DFT results

Q: What does DFT-HSE06 give for AgMnO4 (space group P21/c)?
A: The formation energy from the elements is -0.49 eV per atom.

Q: What does DFT-HSE06 give for a neutral Sr vacancy (site 1 of 2) in Sr3Fe2SnO9 (space group P-3) (45-atom cell, from the pure elements) (remark: doubtful: it includes the strain energy of another functional's geometry)?
A: The ΔEf is 9.92 eV.

Q: What does SCAN+rVV10 give for a sheet of SbGaTe3 (space group P21/m) (1 layer)?
A: The electron affinity χ is 4.59 eV.

Q: What does DFT-r2SCAN give for a (110) thin film of Mg4Ag5Zn (thickness ~9 Å, Cd replacing the outermost Mg atoms) (remark: doubtful)?
A: The electronic density of states near the Fermi level (within about 0.2 eV) is 0.274 states/eV per atom.

Q: What does DFT-r2SCAN give for a neutral interstitial H atom in Ti4CrCN4 (space group R-3m) (40-atom supercell)?
A: The largest displacement magnitude among host-lattice atoms is 0.124 angstrom.

Task: estimate the DFT-PBEsol result for a W-for-Mo substitution (next to 2 Mo and 6 Ta) in TaMo2 (space group P-3m1) (1/24 substitution).
Answer: electronic density of states near the Fermi level (within about 0.4 eV) 0.546 states/eV per atom

Task: estimate the DFT-r2SCAN result for Si substituting for Al in La4AgZn2Al (space group R-3m) (1 in 4).
Answer: electronic density of states near the Fermi level (within about 0.4 eV) 0.900 states/eV per atom

In the lab, TaS2 (P-3m1) shows a work function of 5.2 eV.
Q: What does rMS-RPBEl give for a two-dimensional structure of 4Hb-TaS2 (1 monolayer)?
A: The vacuum work function is 4.95 eV.